Computed values

We ran r²SCAN+U+rVV10 on MoS₂Br₁₂ [C2/m, monoclinic] and found that its volume is 36 Å³ per atom.

We ran r²SCAN on SrFe₂Ge₂ [Pmmn, orthorhombic] and found that its volume is 19 Å³ per atom.

When K₂Cr₂S₅ [Fdd2, orthorhombic] is calculated with GGA-PBE, the volume is 28 Å³ per atom.

When V₂Si [Pnma, orthorhombic] is calculated with r²SCAN, the volume is 13 Å³ per atom.

When TiCl₃ [C2/m, monoclinic] is calculated with r²SCAN+U+rVV10, the volume is 24 Å³ per atom. Measurements on TiCl3 (C2/m) find a volume of 23.39 Å³/atom (diffraction).

When Nb₂O₂BrF₅ [P1, triclinic] is calculated with r²SCAN+rVV10, the volume is 18 Å³ per atom.

We ran r²SCANh on HfSn₂O₆ [P3̄1m, trigonal] and found that its volume is 12 Å³ per atom.

We ran GGA-PBE on WNi4 [I4/m] and found that its volume is 12 Å³ per atom. When it is measured, the volume is 11.67 Å³/atom (diffraction).

When YPtAs [F4̄3m, cubic] is calculated with r²SCAN, the volume is 22 Å³ per atom.

We ran r²SCAN+rVV10 on RbSbTe2 [R-3m] and found that its volume is 37 Å³ per atom.

When Ag₃BiS₂Cl₂ [R3̄m, rhombohedral] is calculated with r²SCAN+rVV10, the volume is 21 Å³ per atom.

We ran r²SCAN on Fe4CoIr3 [P4/mmm] and found that its volume is 13 Å³ per atom.